First-principles data

glaserite-type K$_{1.5}$Na$_{0.5}$SeO$_{4}$ (P$\bar{3}$m1, No. 164) was studied in MACE-MPA-0 (machine-learned potential), where its volume equals 16.9 Å³ per atom. As measured, it has a volume of 16.29 Å³/atom (diffraction).
chalcopyrite beryllium silicon nitride (I$\bar{4}$2d, No. 122) was studied in RPBE (remark: doubtful: it includes the strain energy of another functional's geometry), where its formation enthalpy equals -1.07 eV atom⁻¹.
The (110) facet of gallium monophosphide (GaP) (13.6 Å film) was studied in revPBE, where its electron affinity (EA) equals 4.11 eV. Measurements on it find an electron affinity of 3.74 eV ((110) face, photoemission ionisation energy less the band gap).
brownmillerite Sr2In2O5 (Ima2) was studied in DFT-PBE, where its volume equals 16.1 Å³ per atom. In the lab, it shows a volume of 15.46 Å³/atom (diffraction).
Within DFT-r2SCAN, an Y$_{2}$Ni$_{2}$Ge(100) slab (Immm, No. 71) (6.1 Å film) is found to have a DOS near E$_{F}$ (about ±0.2 eV) of 0.750 states/eV per atom.
A freestanding sheet of ordered Sn$_{0.5}$Ge$_{0.5}$Bi$_{2}$Se$_{4}$ (Cm, No. 8) (1 layer) was studied in HSEsol, where its calculated direct gap E$_{g}$,dir equals 0.478 eV.
Within DFT-r2SCAN, a MgZn2-type ZrRu$_{2}$(10$\bar{1}$0) slab (4.4 Å film) is found to have a calculated energy band gap of 0.00 eV. In the lab, bulk ZrRu2 (C14, P63/mmc) shows a band gap of 0 eV (a metal, no gap).
Within DFT-r2SCAN, neutral $\mathrm{H_{i}}$ in ordered Mo$_{0.5}$W$_{0.5}$Se$_{2}$ (P$\bar{6}$m2, No. 187) (24-atom cell) (remark: doubtful) is found to have a total spin magnetic moment of the cell of 0.312 μB and a largest single-site spin moment (m$_{max}$) of 0.074 μB.
$\mathrm{In_{Cd}}$ in Li$_{2}$AuCd (Fm$\bar{3}$m, No. 225) (1 in 8) was studied in AM05 (remark: doubtful: it includes the strain energy of another functional's geometry), where its ΔE$_{sub}$ equals -0.06 eV.
Within DFT-PBEsol, ordered LiMgAs$_{0.75}$P$_{0.25}$ (P$\bar{4}$3m, No. 215) is found to have an aggregate compressional wave velocity V$_{P}$ of 6.075 km/s, a v$_{t}$ (polycrystal) of 3.736 km/s and a θ$_{D}$ from the mean sound velocity of 460.2 K.
Within DFT-PBE, neutral $\mathrm{V_{Mg}}$ (site 3 of 3) in ordered MgSn$_{0.25}$Si$_{0.75}$N$_{2}$ (C2, No. 5) (32-atom cell) is found to have a total spin magnetic moment of the cell of 2 μB and a largest single-site spin moment (m$_{max}$) of 0.309 μB.
a Pb$_{3}$HgSeTe$_{3}$(010) slab (Amm2, No. 38) (6.1 Å film) was studied in DFT-PBE, where its electron affinity (EA) equals 3.67 eV.
Within DFT (LDA), a CaGe(001) slab (Cmcm, No. 63) (15.7 Å film) is found to have a γ$_{surf}$ of 0.88 J m-2.
a TiNbO$_{4}$(100) slab (Cmmm, No. 65) (9.9 Å film) was studied in DFT-PBEsol, where its DOS near E$_{F}$ (about ±0.2 eV) equals 0.434 states/eV per atom.
Within DFT-PBE, ordered MgSn$_{0.5}$Si$_{0.5}$P$_{2}$ (I$\bar{4}$, No. 82) is found to have a directional harmonic mean hole mass ⟨1/m$_{h}$*⟩⁻¹ of 0.381 m_0, a polycrystalline shear modulus in the Voigt-Reuss-Hill approximation of 30.47 GPa, an E$_{VRH}$ of 78.88 GPa, a Γ-point frequency of the computational cell's topmost phonon branch of 445.7 1/cm, an energy of mixing ΔE$_{mix}$ (reference states: MgSiP$_{2}$ and MgSnP$_{2}$, both in space group I$\bar{4}$2d) of 4.472 meV/atom and a VRH Poisson's ratio of 0.295.
PtAu (P4/mmm) was studied in DFT-PBEsol (remark: doubtful), where its DOS near E$_{F}$ (about ±0.4 eV) equals 0.803 states/eV per atom.
Within DFT-PBE, a PbCdTe$_{2}$(100) slab (Pmn2$_{1}$, No. 31) (4.6 Å film) is found to have a mean nearest-neighbor separation of 2.988 Å, a film thickness (nucleus to nucleus) of 3.111 Å and a shortest interatomic contact of 2.906 Å.
Neutral $\mathrm{N_{Ga}}$ in ordered Sc$_{0.5}$Ga$_{0.5}$N (Pmmn, No. 59) (32-atom cell, from the pure elements) was studied in DFT-r2SCAN (remark: doubtful: it includes the strain energy of another functional's geometry), where its energy of formation equals 5.37 eV.
The (111) facet of palladium (Pd) (6.7 Å film) was studied in DFT-PBEsol, where its mean nearest-neighbor separation equals 2.739 Å, its film thickness (nucleus to nucleus) equals 4.474 Å and its shortest interatomic contact equals 2.739 Å.
Ge substituting for Sb (6-fold site) in a sheet of Sb2Se3 (12.5% Ge) was studied in DFT-PBEsol, where its work function φ equals 5.09 eV.
A freestanding sheet of Sb$_{2}$AsClBr$_{2}$ (Pmn2$_{1}$, No. 31) (1 layer) was studied in HSE06@PBE (remark: doubtful: the cell's symmetry or starting geometry may have kept it from a lower structure), where its calculated direct gap E$_{g}$,dir equals 0.754 eV.
Within DFT-PBE, a rocksalt cadmium monosulfide(110) slab (Fm$\bar{3}$m, No. 225) (13.3 Å film) is found to have a calculated energy band gap of 0.00 eV. Experimentally, bulk CdS (phase not stated) has a band gap of 2.42 eV (direct, bulk).
$\mathrm{Al_{Zn}}$ in ordered Mg$_{0.5}$Zn$_{0.5}$Se (R3m, No. 160) (1 in 7) was studied in SevenNet-0 (machine-learned potential), where its ΔE$_{sub}$ equals -0.44 eV.
a Cd$_{2}$ZnS$_{2}$Se(010) slab (Imm2, No. 44) (18.2 Å film) was studied in DFT-PBE, where its ionization potential (IP) equals 5.69 eV.